DFT results

Crystal  Symmetry  Case  Functional  Remark  Result  experiment
W₃MoS₈  P6̄m2, No. 187  -  HSE06+D3  -  volume 16.7 Å³/atom  -
RbBa₃V₂ReO₁₂  P3̄m1, No. 164  -  r²SCAN  -  density 5.07 g/cm³; energy above competing phases 31 meV/atom; cohesive energy 5.81 eV/atom  -
Pd2Cu8AgAu13  Cmmm  (001) surface  r²SCAN  -  surface energy 0.95 J/m2  -
CsBaCaH₃S  I4mm, No. 107  -  PBEsol ΔSCF, scaled to measurement  -  estimated energy of Ce³⁺'s lowest 4f-5d absorption 2.17 eV  -
WN₂  P6̄m2, No. 187  -  r²SCAN  -  density 12.32 g/cm³; energy above competing phases 108 meV/atom; cohesive energy 6.21 eV/atom  WN2 (hexagonal): density = 7700 kg/m³
Pt₂ZnAl  I4/mmm, No. 139  -  r²SCAN  -  shear modulus 79 GPa; Young's modulus 211 GPa  -
NbMnFe₂Sn₈  P422, No. 89  -  r2SCAN+rVV10  -  volume 20.4 Å³/atom  -
NaSr₂Co₈Be₃Si₅  P4/mmm, No. 123  -  r²SCAN  -  volume 14.9 Å³/atom  -
NaNbO₃ (112̄0) surface  R3c, No. 161  against: InP  r2SCAN+rVV10  a learned potential puts a cut that couldn't be used 0.18 J/m² lower  semilocal ionisation energy 7.17 eV; semilocal electron affinity 3.83 eV  -
Zr3Ge2AsSeS2  P4/nmm  -  r²SCAN  -  formation energy -1.26 eV/atom  -
B₄As₄S₇  P1̄, No. 2  -  r2SCAN+rVV10  -  shear modulus 19 GPa; Young's modulus 47 GPa  -
BaAuH  P4/nmm, No. 129  -  HSE  -  theoretical band gap 1.15 eV  -